Q: What does HSE06 give for the (100) surface of AgHg2AlS4 (I-42m) (14.4 Å film)?
A: The average nearest-neighbor distance is 2.338 angstrom, the film thickness (nucleus to nucleus) is 14.72 angstrom and the shortest nearest-neighbor distance is 2.220 angstrom.

Q: What does PET-OMat-S (machine-learned potential) give for TaFeB4 (P6/mmm)?
A: The V/N is 8 Å3/atom.

Q: What does HSE06 give for the (010) surface of TiSn2 (Fddd) (7.3 Å film)?
A: The density of electronic states g(E) within roughly 0.2 eV on either side of the Fermi level is 0.485 states/eV per atom.

Q: What does MACE-MPA-0 (machine-learned potential) give for Nb4SeS7 (P3m1) (remark: doubtful: it includes the strain energy of another functional's geometry)?
A: The enthalpy of formation is -1.0 eV per atom.

Task: estimate the vdW-DF3-opt2 result for Se_In in 3R-silver indium oxide (1 in 7) (remark: doubtful: it includes the strain energy of another functional's geometry).
Answer: substitutional energy 4.1 eV

Task: estimate the r²SCAN result for neutral Al_Sc in Sc3AlO (Pm-3m) (40-atom cell, from the pure elements).
Answer: formation enthalpy 2.0 eV

Q: What does rVV10 give for SiSbTe3 (R-3)?
A: The V/N is 33 Å3/atom.

Q: What does PET-OMAD-S (machine-learned potential) give for Pb_Li in LiCuAl2Se4 (I-4) (1 in 8)?
A: The substitutional energy is 2.7 eV.

Task: estimate the MACE-MPA-0+D3(BJ) (machine-learned potential) result for SrSnS3 (R-3).
Answer: bulk elastic modulus 56 GPa

Task: estimate the r²SCAN result for Bi_Sn in a sheet of TiNiSnS3 (1 in 6).
Answer: unit-cell parameter a 3.524 angstrom, unit cell dimension b 9.597 angstrom, vertical distance between the top and bottom atoms 6.434 angstrom, ⟨d⟩ from the doped site to its 3 NNs 2.918 angstrom and relative change in area per atom 0.377 %

Task: estimate the PBEsol result for Sn substituting for Nb in monoclinic AlNbO4 (C2/m) (16.7% Sn).
Answer: computed maximum bandgap in the neighbourhood of the Fermi energy 3.473 eV and computed gap between the highest occupied and lowest unoccupied levels 0.110 eV

Q: What does HSE06 give for Li_Ga (site 1 of 2) in MgGa3 (I4/mmm) (6.67% Li)?
A: The density of electronic states g(E) within roughly 0.4 eV on either side of the Fermi level is 0.320 states/eV per atom.

Task: estimate the HSE06 result for a (0001)-oriented film of MnAu3 (about 9 Å thick, with Pd for the outermost Au).
Answer: work function φ 4.5 eV

Task: estimate the MACE-MPA-0 (machine-learned potential) result for the (0001) facet of hcp barium (P6_3/mmc) (7.1 Å film).
Answer: surface energy σ 0.2 J m-2

Q: What does PBEsol give for Sn_Ni (4-fold site) in CuNi5Se8 (F-43m) (5% Sn)?
A: The density of electronic states g(E) within roughly 0.4 eV on either side of the Fermi level is 0.639 states/eV per atom.

Task: estimate the PBEsol result for Sc2GeTe (P6_3/mmc).
Answer: lowest ω_opt(Γ) (< 0 if imaginary) 79.53 cm-1

Q: What does r²SCAN give for Mg5NbO6 (C2/m)?
A: The density of electronic states g(E) within roughly 0.4 eV on either side of the Fermi level is 0.568 states/eV per atom.

Q: What does LDA+U give for Ca_Sr in tetragonal strontium titanate (I4/mcm) (1 in 8)?
A: The computed maximum bandgap in the neighbourhood of the Fermi energy is 2.503 eV and the computed gap between the highest occupied and lowest unoccupied levels is 2.503 eV.
Measurements on undoped SrTiO3 (perovskite, I4/mcm) find a band gap of 3.22 eV (single crystal, 8 K, photoluminescence).

Task: estimate the r²SCAN result for neutral Ge_i in Ti2Fe3Ge2 (R3m) (28-atom cell).
Answer: density of electronic states g(E) within roughly 0.4 eV on either side of the Fermi level 0.482 states/eV per atom, spin polarisation near the Fermi level -26.11 %, total magnetic moment per cell 3.58 μ_B and largest single-site spin moment (m_max) 1.185 μ_B

Q: What does r²SCAN give for Cr_Pt in fct CoPt (25% Cr)?
A: The density of electronic states g(E) within roughly 0.4 eV on either side of the Fermi level is 0.780 states/eV per atom, the spin polarisation near the Fermi level is -6.29 %, the total magnetic moment per cell is 12.63 μ_B and the largest single-site spin moment (m_max) is 3.285 μ_B.

Task: estimate the PBEsol+DMFT result for Sr_Ba in Ba2CoSi2O7 (P-42_1m) (12.5% Sr).
Answer: largest paramagnetic-state d-shell local moment at long times 2.885 μ_B and maximum short-time (τ = 0) d-shell moment 2.905 μ_B

Task: estimate the r2SCAN+D3(BJ) result for an ultrathin sheet of InSbSSe2 (P3m1) (1 layer).
Answer: cleaving energy 0.3 J m-2

Q: What does r²SCAN give for neutral B_i in Zr2PdAu3 (P4mm) (24-atom cell)?
A: The maximum host-atom displacement is 0.296 angstrom.

Q: What does r²SCAN give for the (110) facet of Hf5MnFe4 (P4/mmm) (8.8 Å film)?
A: The computed E_g is 0.0 eV.

Task: estimate the r²SCAN result for Rb substituting for K (site 1 of 2) in K2BaSnI6 (R3) (1 in 6).
Answer: computed maximum bandgap in the neighbourhood of the Fermi energy 3.204 eV and computed gap between the highest occupied and lowest unoccupied levels 3.204 eV

Q: What does r2SCAN+rVV10 give for an ultrathin sheet of bismuth telluride (Pnma) (1 layer)?
A: The valence band maximum below the vacuum level is 5.4 eV.
Experiment gives Bi2Te3 (R-3m) an ionisation energy of 5.3 eV (photoemission threshold).

Q: What does GW (G0W0 from r2SCAN) give for PbBrI (Pnma)?
A: The computed E_g is 3.5 eV.

Task: estimate the PBEsol result for the (001) facet of Zr2RhNi6 (C2/m) (18.0 Å film).
Answer: surface energy σ 2.4 J m-2

Q: What does N12 give for Sb_Se (site 2 of 2) in Ca5MnSe6 (C2/m) (1 in 18)?
A: The total magnetic moment per cell is 14 μ_B and the largest single-site spin moment (m_max) is 4.291 μ_B.

Task: estimate the vdW-DF2 result for the (110) facet of La5Ag3 (P4/mmm) (10.6 Å film).
Answer: work function φ 2.4 eV

Q: What does HSE06 give for a neutral Ta vacancy in TaW5Mo2 (Pbam) (32-atom cell)?
A: The density of electronic states g(E) within roughly 0.4 eV on either side of the Fermi level is 0.449 states/eV per atom.

Task: estimate the rVV10 result for Nb2Pt2S7Br (P3m1) (middle pair) (remark: doubtful: the average over energy may be far from the value at the Fermi level itself, and can even change the other way).
Answer: density of electronic states g(E) within roughly 0.4 eV on either side of the Fermi level 0.441 states/eV per atom